In experiments on unstrained ZnS (F-43m), the highest zone-centre phonon is 277.5 cm⁻¹ (16 K, Raman scattering).
Q: What does SG4 give for wurtzite zinc sulphide (under +1.5% shear between [0001] and [1-100]) (remark: without LO-TO splitting)?
A: The highest Γ-point phonon frequency is 336 cm⁻¹.

Task: estimate the PBEsol result for FrBrCl (C2/m) (remark: without LO-TO splitting).
Answer: highest Γ-point phonon frequency 240 cm⁻¹

Q: What does PBEsol give for the magnesium cadmium tin sulfide MgCdSnS$_3$ (P3m1, no. 156) (-0.5% isotropic strain within the (11-20) plane) (remark: without LO-TO splitting)?
A: The highest Γ-point phonon frequency is 291 cm⁻¹.

Task: estimate the SevenNet-l3i5+D3(BJ) (machine-learned potential) result for stannite Cu$_2$CdSiTe$_4$ (+1% isotropic strain within the (110) plane) (remark: without LO-TO splitting).
Answer: highest Γ-point phonon frequency 350 cm⁻¹

Task: estimate the r2SCAN result for the nickel gallium germanide Ni$_4$GaGe$_3$ (Im-3m, no. 229) (remark: without LO-TO splitting).
Answer: highest Γ-point phonon frequency 220 cm⁻¹

Q: What does PBEsol give for the scandium aluminum oxide ScAl$_3$O$_6$ (P-6m2, no. 187) (remark: without LO-TO splitting)?
A: The highest Γ-point phonon frequency is 881 cm⁻¹.

Task: estimate the r2SCAN result for the Ta-Au compound Ta$_2$Au$_3$ (P4/nmm, no. 129) (remark: without LO-TO splitting).
Answer: highest Γ-point phonon frequency 162 cm⁻¹

Q: What does PBEsol give for the Ni-Cu compound Ni$_5$Cu (P4/mmm, no. 123) (remark: without LO-TO splitting)?
A: The highest Γ-point phonon frequency is 302 cm⁻¹.